First-principles data

* strontium tetraborate (SrB$_{4}$O$_{7}$) in Pmn2$_{1}$: PBE0 energy of formation -2.7 eV/atom; vs observed: formation enthalpy = -3332.6 kJ/mol (orthorhombic, 298 K)
* orthorhombic praseodymium scandium oxide: HSE06 volume 13 Å³/atom; vs observed: volume = 13.01 Å³/atom (298 K, diffraction)
* BaCuB$_{2}$O$_{5}$ in C2: B3LYP computed band gap 3.7 eV
* Be3Al2Si6O18 in P6/mcc, on the r2SCAN structure: r²SCAN with independent particles and r²SCAN's gap electronic permittivity 2.46
* Bi2Mo3O12 in P21/c: PBE (remark: it relaxed far from the starting structure) computed least direct gap 2.90 eV; vs observed: band gap = 2.88 eV
* cubic europous fluoride: vdW-DF3-opt2 (remark: the same as its TO mode, since it is a metal in this method) LO phonon at Γ 177 cm⁻¹; vs observed: zone-centre LO phonon = 347 cm⁻¹ (fluorite, 298 K)
* SrSn2Se4 in Fdd2: HSE06 (remark: it relaxed far from the starting structure) energy of formation -0.9 eV/atom
* rock-salt HfN in Fm-3m: AM05 bulk modulus 293 GPa; vs observed: bulk modulus = 306 GPa (rock salt, from single-crystal elastic constants)
* rock-salt LaN in Fm-3m: r2SCAN lattice constant a 5.307 Å; vs observed: a = 5.3 Å (NaCl type)
* PbO-type iron monoselenide: vdW-DF2 volume 22 Å³/atom; vs observed: volume = 19.68 Å³/atom (293 K, diffraction)
* Ca$_{3}$Cr$_{2}$Si$_{3}$O$_{12}$ in Ia$\bar{3}$d: vdW-DF3-opt2 (remark: in its own antiferromagnetic order) net moment 0.0 μB/atom
* BiCdO$_{2}$Cl in P2$_{1}$/m: HSE06 computed band gap 4.0 eV
* cobalt thiophosphate (CoPS$_{3}$) in C2/m: r2SCAN volume 20 Å³/atom
* CsCl-type YRh: PBE energy of formation -0.8 eV/atom; vs observed: formation enthalpy = -152 kJ/mol
* clausthalite (lead monoselenide): r²SCAN+D3 TO phonon at Γ 41.7 cm⁻¹; vs observed: zone-centre TO phonon = 44 cm⁻¹ (NaCl type, 77 K)
* BiCuOSe in P4/nmm: r²SCAN0 lattice constant a 3.900 Å, lattice constant c 8.982 Å; vs observed: a = 3.921, c = 8.913 Å (298 K)
* L21 Ru$_{2}$MnGe: vdW-DF-cx energy of formation -0.3 eV/atom
* hcp Tc in P63/mmc: OFR2 volume 14 Å³/atom; vs observed: volume = 14.30 Å³/atom (diffraction)
* EuIrGe$_{3}$ in I4mm: r²SCANh volume 20 Å³/atom
* C15 LuIr$_{2}$: r2SCAN volume 17 Å³/atom; vs observed: volume = 17.25 Å³/atom (diffraction)
* pyrochlore Sn$_{2}$Ta$_{2}$O$_{7}$: optB88-vdW lattice constant a 10.692 Å; vs observed: a = 10.475 Å (pyrochlore, powder)
* URu2Si2 in I4/mmm: rVV10 (remark: without LO-TO splitting) top optical phonon 425 cm-1; vs observed: highest zone-centre phonon = 434 cm⁻¹ (body-centred tetragonal, single crystal, 300 K, Raman scattering)
* gadolinium orthoferrite in Pnma, no. 62: r²SCAN0 (remark: without LO-TO splitting) top optical phonon 699 cm-1; vs observed: highest zone-centre phonon = 640.5 cm⁻¹ (powder, 80 K, Raman)
* strontium dioxide (SrO$_{2}$) in I4/mmm: r²SCAN+D4 volume 14 Å³/atom; vs observed: volume = 13.76 Å³/atom (diffraction)